r²SCAN run on MoRaF6 in R-3m finished: highest spin moment of any atom = 1.738 μB
TPSS run on CsCoCl3 in P63/mmc finished: highest spin moment of any atom = 2.550 μB; vs lab value: ordered moment 3.11 μB (for Co, extrapolated to 0 K, by neutron diffraction, on a single crystal)
GGA-PBEsol run on NiCa2N2 in I4/mmm, +3.6% shear strain between [001] and [110] (remark: doubtful: it relaxed to a cell whose proportions differ from the given one's by over 8%) finished: highest spin moment of any atom = 0.912 μB, strain energy per atom = 2.215 meV atom⁻¹, shearing stress = 1.326 GPa
r²SCAN run on MnAgPO5 in P-1 finished: highest spin moment of any atom = 2.704 μB
HSE06 run on TlMoOCl4 in C2, +1% uniaxial strain along [001] finished: highest spin moment of any atom = 0.861 μB
HSE03 run on Mo2AuSe4 in Fd-3m (remark: not the ground state) finished: highest spin moment of any atom = 2.453 μB
HSE06 run on VHf3S2Se6 in P3m1 finished: highest spin moment of any atom = 1.773 μB
HSE06 run on CoPbS2 in P4/nmm, spins alternating (100) planes (remark: doubtful) finished: highest spin moment of any atom = 0.995 μB
mBJ run on cubic perovskite AgNiF3 in Pm-3m finished: highest spin moment of any atom = 1.834 μB
LDA run on CrIBr2 in C2, spins alternating (001) planes finished: highest spin moment of any atom = 3.283 μB
r²SCAN+rVV10 run on PbNiK2O4 in P2/m, spins ferromagnetic finished: highest spin moment of any atom = 1.675 μB
LDA run on C14H16Cu2N8S4 in P-1, at 1.5 GPa finished: highest spin moment of any atom = 0.412 μB
GGA-PBEsol run on La2FeAlSe6 in Fm-3m (remark: doubtful) finished: highest spin moment of any atom = 2.006 μB
GGA-PBEsol run on Sr2CoGa2O6 in C2/m finished: highest spin moment of any atom = 2.526 μB
HSE06 run on Tl2NiNaF6 in I4/mmm finished: highest spin moment of any atom = 0.870 μB
LDA run on PtRhMnTa in Pmmm, spins parallel finished: highest spin moment of any atom = 2.093 μB
SCAN run on AlMoF6 in Fm-3m finished: highest spin moment of any atom = 2.592 μB
LDA+U run on cubic strontium nickel tungstate finished: highest spin moment of any atom = 1.780 μB; vs lab value: Sr2NiWO6 (I4/m): ordered moment 1.9 μB (for Ni, give or take 0.2, at 1.5 K, by neutron diffraction, on a powder)
WC run on VMgO3 in Cmcm, -3% biaxial strain in the (010) plane finished: highest spin moment of any atom = 0.963 μB, strain energy per atom = 16.04 meV atom⁻¹, ⟨σ∥⟩ (tension positive) = -6.142 GPa
SCAN+rVV10 run on O in P41212, at 2 GPa finished: highest spin moment of any atom = 0.836 μB
B1WC run on C6H14Cl4CoN2 in P21/c finished: highest spin moment of any atom = 2.560 μB
HSE06 run on PbBi2FeO6 in R3, R3 order with 100% unlike pairs finished: highest spin moment of any atom = 4.114 μB
HSE06 run on CoCaF5 in C2/m finished: highest spin moment of any atom = 3.303 μB
TPSSh run on CrTeBr in C2/m finished: highest spin moment of any atom = 3.277 μB
WC run on copper sulfate in C2/c finished: highest spin moment of any atom = 0.631 μB; vs lab value: CuSO4 (Pnma): ordered moment 0.83 μB (for Cu, 4.2 K)
HSE06 run on CrFe2ZnO6 in R3 finished: highest spin moment of any atom = 4.141 μB
PBEsol+SOC run on Ni4Sr2Si3 in I-4m2 finished: highest spin moment of any atom = 0.264 μB, maximum on-site orbital magnetic moment (absolute value) = 0.024 μB
optB88-vdW run on Cs2NaFeClF5 in I4mm finished: highest spin moment of any atom = 4.072 μB
HISS run on Sr2FeNbO6 in C2/m, +1.2% uniaxial strain along [010] (remark: not the ground state) finished: highest spin moment of any atom = 4.246 μB, strain energy per atom = 1.445 meV atom⁻¹, uniaxial stress (+ tensile, − compressive) = 3.149 GPa
PBE+U run on Sn3GaEu4Li4 in P63mc finished: highest spin moment of any atom = 6.770 μB
PBEsol+SOC run on Ta2Ag9Ni in P4/mmm (remark: doubtful: a missing or small moment may come from starting with too little spin, or none) finished: highest spin moment of any atom = 0.000 μB
LMBJ run on BiOsCa2O6 in R-3, -3% biaxial strain in the (0001) plane, other dimensions held finished: highest spin moment of any atom = 2.424 μB